Calculated properties

Compound & Symmetry & System & Theory & Average volume per atom [Å3/atom] & experiment \\
\hline
FeB4 & Immm & - & PBEsol & 7 & FeB4 (Pnnm): volume = 7.28 Å³/atom (diffraction) \\
CoRhIn2O8 & P-1 & - & HISS & 11 & - \\
CuBi2F8 & C2/m & - & r2SCAN & 14 & - \\
half-Heusler ErPtBi & - & -1% biaxial strain in the (001) plane & r2SCAN & 25 & - \\